DFT results

Compound  Space group  System  Functional  Calculated minimum direct band gap [eV]  experimental value
cubic BaF₂  -  P = 10 GPa  GGA-PBE  7.320  BaF2 (Fm-3m) at ambient pressure: smallest direct gap 11.0 eV (far-UV reflectance)
AlBN₂  R3m, no. 160  (112̄0) biaxial strain, ε = -1%  GW (G₀W₀@PBE)  5.509  -
NaMgAs  P4/nmm  +2% biaxial strain in the (001) plane  GW (G₀W₀@PBE)  1.799  -
B₃N₂P  I4̄m2, no. 119  (100) biaxial strain, ε = +2%  AM05  1.288  -
zincblende ZnS  F4̄3m, no. 216  (001) biaxial strain, ε = +2.4%  GW (G₀W₀@PBE)  3.174  unstrained ZnS (sphalerite, F-43m): band gap 3.6 eV
scandium silver sulfide (ScAgS₂)  P3m1, no. 156  -  PBE0  3.642  -
brucite MgH2O2  P-3m1  -  GGA-PBE  4.715  -
cubic SrF2  Fm-3m  +1.5% biaxial strain in the (110) plane  GW (G₀W₀@PBEsol)  10.25  -